DFT-r2SCAN predicts that Co5Ir (space group No. 189) has a volume of 11 Å³/atom.

DFT-r2SCAN gives Zr4Cu3 (space group No. 139) a volume of 18 Å³/atom.

DFT-r2SCAN gives K2PtO2 (space group No. 71) a volume of 17 Å³/atom.

DFT-r2SCAN predicts that ScRu2 (space group No. 194) has a volume of 16 Å³/atom.

As measured, SrGa2B2O7 (Cmcm) has a volume of 11.67 Å³/atom (diffraction). r²SCANh gives SrGa2B2O7 (space group Cmcm) a volume of 12 Å³/atom.

r²SCAN+U predicts that Mg2MnF6 (space group P-31m) has a volume of 11 Å³/atom.

DFT-r2SCAN gives PuRuB4 (space group No. 65) a volume of 10 Å³/atom.

DFT-r2SCAN predicts that CaCu2S2 (space group No. 164) has a volume of 17 Å³/atom.

DFT-r2SCAN predicts that LaScPd (space group No. 129) has a volume of 25 Å³/atom.

DFT-r2SCAN predicts that Ca9Mg4Ni (space group No. 194) has a volume of 33 Å³/atom.

r²SCAN+U predicts that NaNi4(CO3)3(OH)3·3H2O (space group No. 173) has a volume of 9 Å³/atom.

DFT-r2SCAN predicts that Sm2Ti2O7 (space group Fd-3m) has a volume of 12 Å³/atom.

DFT-r2SCAN gives Cu2SnSe2S (space group Cc) a volume of 22 Å³/atom.

DFT-r2SCAN predicts that YRhGa3Ge (space group No. 107) has a volume of 18 Å³/atom.

As measured, BaAg2SnSe4 (I222) has a volume of 27.81 Å³/atom (298 K, diffraction). DFT-r2SCAN predicts that BaAg2SnSe4 (space group No. 40) has a volume of 29 Å³/atom.

r²SCAN+rVV10 gives Cd2Sn2SbP3 (space group No. 5) a volume of 27 Å³/atom.

DFT-r2SCAN gives CuMg2GaS4 (space group No. 31) a volume of 21 Å³/atom.

Measurements on Cu2ZnSiS4 (Pmn21) find a volume of 18.26 Å³/atom (296 K, diffraction). DFT-HSE06 gives stannite Cu2ZnSiS4 a volume of 18 Å³/atom.

DFT-r2SCAN gives CoTi4S8 (space group No. 12) a volume of 18 Å³/atom.

HSE06+D3 predicts that CdSb4Te7 (space group No. 164) has a volume of 30 Å³/atom.

Measurements on Nb3Te4 (P63/m) find a volume of 25.69 Å³/atom (diffraction). r²SCAN+rVV10 gives Nb3Te4 (space group No. 176) a volume of 26 Å³/atom.

DFT-r2SCAN predicts that ZnIn2GeN4 (space group No. 121) has a volume of 13 Å³/atom.

DFT-r2SCAN predicts that CoV2Se4 (space group No. 12) has a volume of 19 Å³/atom.

Experimentally, KAg2AsO4 (I-42m) has a volume of 15.42 Å³/atom (293 K, diffraction). DFT-r2SCAN gives KAg2AsO4 (space group No. 121) a volume of 15 Å³/atom.

DFT-r2SCAN gives Pu2ZnGa3 (space group No. 191) a volume of 20 Å³/atom.

Experiment gives PbO2 (P42/mnm) a volume of 13.88 Å³/atom (diffraction). r²SCAN+rVV10 predicts that PbO2 (space group No. 62) has a volume of 13 Å³/atom.

r²SCAN+rVV10 predicts that B3 BeSe has a volume of 17 Å³/atom.

DFT-r2SCAN predicts that Li2Cd5O5 (space group No. 156) has a volume of 13 Å³/atom.

r²SCAN+rVV10 gives Cd2Sb2AsCl (space group No. 15) a volume of 29 Å³/atom.

r²SCAN+U gives Sr2V3O8 (space group C2/m) a volume of 13 Å³/atom.

r²SCAN+U predicts that LuCuO2 (space group R-3m) has a volume of 15 Å³/atom.

r²SCAN+rVV10 predicts that MgCdGe2P4 (space group No. 82) has a volume of 22 Å³/atom.